Computed values

Crystal & Symmetry & System & Theory & Remark & Average volume per atom [Å^3/atom] & experimental value \\
\hline
Hg2Al3 & P-3m1, no. 164 & - & PET-OMAD-S (machine-learned potential) & - & 20.5 & - \\
Mg8Ag6AlSn & I4/mmm, no. 139 & - & DFT (PBEsol) & - & 18.6 & - \\
Ag2CoAl3 & P4/mmm & - & DFT (r2SCAN) & - & 14.5 & - \\
TiNb4 & C2/m, no. 12 & - & r²SCAN+rVV10 & - & 17.7 & - \\
RuAgCo2Al4 & I4/mmm, no. 139 & - & DFT (PBEsol) & - & 12.8 & - \\
ZnN3 & P2_1/c, no. 14 & - & r²SCAN+D3(BJ) & - & 13.4 & - \\
SrSnZr2O6 & R3, no. 146 & under 4 GPa & DFT (PBEsol) & - & 13.9 & - \\
CoNi4Ru2Si4 & P3m1, no. 156 & - & DFT (PBEsol) & - & 11.9 & - \\
La2Zn5Al3 & P-4m2 & at 4.5 GPa & DFT (PBEsol) & - & 18.4 & - \\
CeIrSn3 & I4mm, no. 107 & - & DFT (PBEsol) & - & 24.3 & - \\
Mg2AlBiO6 & R3, no. 146 & under biaxial strain of +0.8% in the (0001) plane & hybrid DFT (HSE06) & - & 10.6 & - \\
B1 ZnS & - & - & DFT (r2SCAN) & - & 16.2 & ZnS (P63mc): volume = 19.81 Å³/atom (diffraction) \\
NiFe3O6 & Cmmm, no. 65 & under uniaxial strain of -1.5% in the [001] direction & PET-OMat-S (machine-learned potential) & - & 10.7 & - \\
TiTa2Mo4 & C2/m, no. 12 & - & DFT (r2SCAN) & - & 16.4 & - \\
Ga3PAsSb & P3m1, no. 156 & under uniaxial strain of +1% in the [0001] direction & DFT (r2SCAN) & - & 24.0 & - \\
HfTeSe4 & C2/m & - & PET-MAD-S 1.6+D3(BJ) (machine-learned potential) & - & 26.6 & - \\
La2C2N4ClF & Pm, no. 6 & - & DFT (PBEsol) & - & 14.9 & - \\
C17H22B10 & P-1, no. 2 & under 0.5 GPa & rVV10 & - & 8.7 & C17H22B10 (P-1) at ambient pressure: volume = 9.63 Å³/atom (293 K, diffraction) \\
TiMnPt2 & P4/mmm, no. 123 & - & WC & - & 14.3 & - \\
Ba2SbTaO6 & R-3, no. 148 & under 6 GPa & PET-OMAD-S (machine-learned potential) & - & 14.5 & - \\
C8H10 & P2_1/c, no. 14 & under 2 GPa & HSE06+D3 & - & 7.6 & C8H10 (P21/c) at ambient pressure: volume = 9.18 Å³/atom (160 K, diffraction) \\
Sr2FePtO6 & R-3, no. 148 & - & DFT (PBEsol) & doubtful & 11.7 & - \\
Na2SnS2Te & Imm2, no. 44 & - & DFT (r2SCAN) & - & 31.9 & - \\
CsUCuSe3 & Cmcm, no. 63 & under biaxial strain of +0.5% in the (100) plane & DFT (PBEsol) & - & 28.1 & unstrained CsUCuSe3 (Cmcm): volume = 29.22 Å³/atom (153 K, diffraction) \\
AlSBr & P2_1/m, no. 11 & - & PET-OMAD-S+D3(BJ) (machine-learned potential) & doubtful: it relaxed to a cell whose proportions differ from the given one's by over 8% & 24.1 & - \\
GaAl3P2As2 & Cmm2 & - & DFT (LDA) & - & 21.2 & - \\
Sr2Ca3Ir2 & C2/m, no. 12 & - & DFT (r2SCAN) & - & 29.3 & - \\
La2RhNiB2N2 & P-4m2, no. 115 & - & TM & - & 13.3 & - \\
La2CuO4 & Cmce, no. 64 & under biaxial strain of +2% in the (001) plane & PET-OMAD-S (machine-learned potential) & doubtful: it relaxed to a cell whose proportions differ from the given one's by over 8% & 14.2 & unstrained La2CuO4 (Cmce): volume = 13.63 Å³/atom (diffraction) \\
ScPt5P & P4/mmm, no. 123 & - & hybrid DFT (HSE06) & - & 15.4 & - \\
V6GaPt & Pm-3, no. 200 & - & DFT (PBEsol) & - & 13.3 & - \\
Au6In5Bi & R32, no. 155 & under uniaxial strain of +3% in the [1-100] direction & HSE12 & - & 23.0 & - \\